DFT results

| formula | space group | case | theory | remark | result | measured |
|---|---|---|---|---|---|---|
| orthorhombic Ta4Pd5Pt | Cmmm, no. 65 | - | rev-vdW-DF2 | - | theoretical electronic band gap 0.00 eV | - |
| tetragonal Hf3Sc2Zn | P4/mmm, no. 123 | - | LDA (VWN) | - | electronic density of states near the Fermi level (within about 0.2 eV) 1.189 states/eV per atom | - |
| tetragonal YAgOSe | P4/nmm, no. 129 | - | GGA-PBEsol | without LO-TO splitting | highest-frequency Γ mode without LO–TO splitting 500 cm^-1 | - |
| La2Y2O4TeSe | Amm2 | - | GGA-PBEsol | - | theoretical Eg^dir 2.190 eV | - |
| TiSi3C4 | P-4m2 | at 8 GPa | r²SCAN | - | cell parameter a 3.094 Å; unit cell dimension c 8.890 Å; ρ 3.516 g/cm3; average nearest-neighbor distance 1.885 Å; shortest center-to-vertex distance in the Ti coordination polyhedron 1.996 Å; longest center-to-vertex distance in the Ti coordination polyhedron 1.996 Å | - |
| TiCrRu2Ir4 | P4/mmm | - | HSE | - | cell volume per atom 13.6 Å³/atom | - |
| monoclinic AlVO4 (aluminum orthovanadate) | P2/c, no. 13 | - | CHGNet 0.3.0 (machine-learned potential) | without LO-TO splitting | highest-frequency Γ mode without LO–TO splitting 726 cm^-1 | - |
| trigonal MgHg3Se3Te | P3m1, no. 156 | - | HSE | - | cell volume per atom 30.2 Å³/atom | - |
| tetragonal Mg2ScCu3 | P4/mmm, no. 123 | constrained to the Mg2ScPd3 lattice | SG4 | without LO-TO splitting | highest-frequency Γ mode without LO–TO splitting 271 cm^-1 | - |
| Mn | Fm-3m | - | LDA | - | cell volume per atom 10.1 Å³/atom | Mn (I-43m): volume 12.21 Å³/atom (298 K, diffraction) |
| Sr2BiSbO6 | R-3 | at 8 GPa | r²SCAN | - | minimum optical phonon frequency ω_min at the Γ point (imaginary modes negative) 66.38 cm^-1; ε∞ (isotropic average) 4.544; n_avg (long-wavelength limit, mean over directions) 2.132; double refraction (ne − no) -0.086 | - |
| ZrNbRu | I4mm | - | HSE | - | formation energy -0.46 eV atom⁻¹ | - |
| tetragonal NbSe4 | P4/mcc, no. 124 | - | HSEsol | - | electronic density of states near the Fermi level (within about 0.2 eV) 0.178 states/eV per atom | - |
| BeHgMg2S4 | R3m | - | GGA-PBEsol | without LO-TO splitting | highest-frequency Γ mode without LO–TO splitting 592 cm^-1 | - |
| monoclinic ordered Ta0.25Nb0.75As | C2, no. 5 | - | r²SCAN | - | cell volume per atom 17.5 Å³/atom | - |
| M-yttrium orthoniobate | - | - | r²SCAN | - | cell volume per atom 12.3 Å³/atom | volume 12.36 Å³/atom (diffraction) |
| cubic NiZnAs | F-43m, no. 216 | - | MACE-MPA-0 (machine-learned potential) | - | formation energy -0.23 eV atom⁻¹ | - |
| rhombohedral Ba3In4O9 | R-3, no. 148 | - | GGA-PBEsol | - | single-crystal elastic constant C33 222.5 GPa; single-crystal elastic constant C44 30.92 GPa; Hill-averaged Poisson ratio 0.323; aggregate compressional wave velocity VP 5.106 km s⁻¹; transverse sound velocity vt of the polycrystalline aggregate 2.613 km s⁻¹; elastic-constant Debye temperature TD 351.1 K | - |
| tetragonal TiNi3Li2 | P4/mmm, no. 123 | constrained to the TiNi3Zn2 lattice | GGA-PBEsol | - | electronic density of states near the Fermi level (within about 0.2 eV) 0.754 states/eV per atom; orientationally averaged unscreened plasma frequency 4.302 eV; basal-plane Drude plasma energy ħω_p 4.208 eV; ħω_p,c 4.485 eV; direction-averaged ρλ 10.24 10⁻¹⁶ Ω m²; resistivity–mean free path product in the basal plane 10.05 10⁻¹⁶ Ω m² | - |
| tetragonal Fr2NaH3 | I4/mmm, no. 139 | - | HSE | - | theoretical electronic band gap 3.27 eV | - |
| CsBi2F7 | Cmmm | -0.75% uniaxial strain along [001] | optB88-vdW | - | strain-induced change in total energy 0.429 meV per atom; stress along the uniaxial loading direction (positive for tension) -0.890 GPa | - |
| alpha-tin(II) sulfide | - | (010) biaxial strain, ε = -2.4% | HSE | - | theoretical electronic band gap 1.36 eV | unstrained SnS (Pnma): band gap 1.08 eV (300 K, optical absorption) |
| LiNbO3-type zinc metatitanate | R3c, no. 161 | - | r2SCAN+D3(BJ)-ATM | - | formation energy -2.65 eV atom⁻¹ | ZnTiO3 (R-3): formation enthalpy -309.1 kcal/mol (298 K) |
| tetragonal B3N2P | I-4m2, no. 119 | - | GGA-PBEsol | - | Hill shear modulus 253.2 GPa; E_Hill 581.1 GPa; single-crystal elastic constant C11 614.1 GPa; single-crystal elastic constant C12 51.86 GPa; single-crystal elastic constant C13 144.3 GPa | - |